CaY3ZnInSe8 (space group Pmc21) / DFT-HSE06 / computed band gap: 2.64 eV
ZnGa3ON3 (space group P1) / DFT-r2SCAN / mean atomic volume: 11.5 Å³ per atom
Ti2V4Ge3C4 (space group P-6m2) / DFT-r2SCAN / formation energy: -0.61 eV atom⁻¹
Si2SeS3 (space group Cccm) / DFT-HSE06 / computed smallest direct gap: 3.18 eV / computed energy gap including spin-orbit interaction: 3.15 eV
Cd6Si2As5Cl5 (space group C2) / DFT-r2SCAN / formation energy: -0.67 eV atom⁻¹
Y2Co3Al9 (space group Cmcm) / DFT-r2SCAN / mean atomic volume: 15.5 Å³ per atom; vs experiment: volume = 15.83 Å³/atom (diffraction)
LiSiC(0001) (space group P-3m1) / DFT-r2SCAN / surface formation energy: 0.25 J/m^2
La2MgPtO6 (space group P21/c) / r²SCAN+rVV10 / magnetic moment per atom: 0.00 μB/atom
MoZn4In7Sn4P15Cl (space group P1) / r²SCANh / mean atomic volume: 23.9 Å³ per atom
InGaO3 (space group R-3) / DFT-r2SCAN / bulk modulus K: 202 GPa
BaSc3Os2Ge (space group P4/nmm) / DFT-r2SCAN / rigidity modulus: 35 GPa / E-modulus: 88 GPa
Na3CrO4 (space group Pmn21) / DFT-r2SCAN / volumetric mass density: 2.65 g/cm³ / E_hull (compound itself excluded from the hull): -18 meV/atom / atomization energy per atom: 4.25 eV atom⁻¹
CeGdN2 (space group R-3m) / DFT-r2SCAN / bulk modulus K: 141 GPa
Ho21Ga40Sb2 (space group P-1), (001) surface / DFT-r2SCAN / E_ads(H) from r2SCAN: -0.37 eV
BaSrTiGeO6 (space group F-43m) / DFT-r2SCAN / rigidity modulus: 123 GPa / E-modulus: 302 GPa
Na14Cd3Sb4O20 (space group P-1) / DFT-r2SCAN / magnetic moment per atom: 0.00 μB/atom